DFT results

1. cubic tantalum ruthenium phosphide TaRuP (space group F-43m): PBEsol bulk modulus 225 GPa
2. cubic potassium sodium arsenide KNa2As (space group Fm-3m), at the lattice parameters of KNa2Sb: HSE06 calculated band gap 0.6 eV
3. Sr2PdZn (space group R3m): PBEsol volume 32 Å³ per atom
4. tetragonal SrZrO2Se (space group P4mm): DD-r²SCANH calculated band gap 3.9 eV
5. orthorhombic Sc2S2BrI (space group Pmm2): r²SCAN+D3(BJ) formation energy -2.2 eV per atom
6. MgTiF6 (space group R-3): PET-OMat-S (machine-learned potential) (remark: doubtful: this method may have relaxed the cell to another structure than the given one) volume 15 Å³ per atom
7. tetragonal MgZnGeS4 (space group I-4), -2.4% [110] uniaxial strain: r2SCAN energy relative to the unstrained cell 2.794 meV/atom, uniaxial stress, positive in tension -1.726 GPa
8. Te4As3PI4 (space group P3m1), +2.4% uniaxial strain along [1-100], other dimensions held: rVV10 lowest optical phonon at the zone centre (negative if imaginary) 55.03 cm⁻¹
9. trigonal W2Nb2CN (space group P3m1): PBEsol volume 13 Å³ per atom
10. Mg3ZnO4 (space group P-43m), at 8 GPa: PBEsol (remark: without LO-TO splitting) highest zone-center phonon 579 cm⁻¹
11. CsRb3HFBr2 (space group Pm): r²SCAN+D3(BJ) mean electronic relative permittivity 2.468, long-wavelength refractive index (mean over directions) 1.571
12. cubic lithium potassium aluminum chloride LiK2AlCl6 (space group Fm-3m): SevenNet-0 (machine-learned potential) shear modulus (Hill average) 13.48 GPa, Young's modulus (Hill average) 34.62 GPa, elastic constant C11 43.19 GPa, elastic constant C12 18.49 GPa, elastic constant C44 14.29 GPa, Poisson's ratio (Hill average) 0.284
13. rhombohedral Ga4Al3PAs6 (space group R3m): SevenNet-0 (machine-learned potential) lowest optical phonon at the zone centre (negative if imaginary) 34.12 cm⁻¹
14. hexagonal strontium silver arsenide SrAgAs (space group P63/mmc): TM volume 24 Å³ per atom; vs experiment: volume 24.55 Å³/atom (diffraction)
15. monoclinic Zn2HgAsI3 (space group Pm), biaxially strained by +1.6% in the (010) plane: PET-OMAD-S (machine-learned potential) (remark: without LO-TO splitting) highest zone-center phonon 251 cm⁻¹
16. hexagonal aluminum boride AlB2 (space group P6/mmm): HSE06 volume 8 Å³ per atom
17. tetragonal Ga4SnSb2Te (space group I-42m): r²SCAN+rVV10+SOC volume 29 Å³ per atom
18. hexagonal ScAgGa intermetallic (space group P-6m2): HSE06 elastic constant C13 47.41 GPa, elastic constant C33 121.8 GPa, elastic constant C44 45.94 GPa, Poisson's ratio (Hill average) 0.254, longitudinal speed of sound in a polycrystal 4.913 km/s, transverse speed of sound in a polycrystal 2.820 km/s
19. cubic HfRuRhGa intermetallic (space group F-43m), biaxially strained by +4.5% in the (001) plane: HSE06 (remark: without LO-TO splitting) highest zone-center phonon 226 cm⁻¹
20. rhombohedral BaPt2Cd intermetallic (space group R-3m): PBEsol elastic Debye temperature 181.7 K
21. monoclinic barium silver gold oxide Ba2AgAuO4 (space group C2/m): CAM-B3LYP (remark: without LO-TO splitting) highest zone-center phonon 629 cm⁻¹
22. GeAsSe (space group C2/m): HSE06+D3(BJ) calculated band gap 1.0 eV
23. tetragonal LiCuInGaTe4 (space group I-4): GAM calculated band gap 0.7 eV
24. monoclinic cesium gold copper arsenide Cs4AuCuAs2 (space group C2/m), under 8 GPa pressure: r2SCAN (remark: doubtful) static dielectric constant 11
25. orthorhombic Ta3Fe3Ni3Al2Ga (space group Imm2): HISS magnetic moment 0.5 μB per atom
26. tetragonal Zn5S4Te (space group I-4m2): SevenNet-0 (machine-learned potential) bulk modulus 64 GPa
27. ScZrNi2 (space group P4/mmm): HSE06 elastic Debye temperature 352.0 K
28. orthorhombic In3GaAs2Bi2 (space group Pmm2), at the lattice parameters of In3GaAs2Sb2: AM05 density of states within about 0.2 eV of the Fermi level 0.051 states/eV per atom
29. InAl2BP4 (space group Amm2): BEEF-vdW formation energy -0.2 eV per atom
30. In3GaTeS3 (space group Pm), +0.5% biaxial strain in the (001) plane: r2SCAN volume 26 Å³ per atom
31. ZrV2C (space group P63/mmc): PBEsol+DMFT largest lasting moment of a d shell in the paramagnet 0.256 μB, largest instantaneous moment of a d shell 1.816 μB, mass enhancement of the quasiparticles 1.212
32. tetragonal Mn2CoGa intermetallic (space group P4mm), at the lattice parameters of Mn2CoAl: HSE06 (remark: doubtful: it relaxed to a cell whose proportions differ from the given one's by over 8%; without LO-TO splitting) highest zone-center phonon 239 cm⁻¹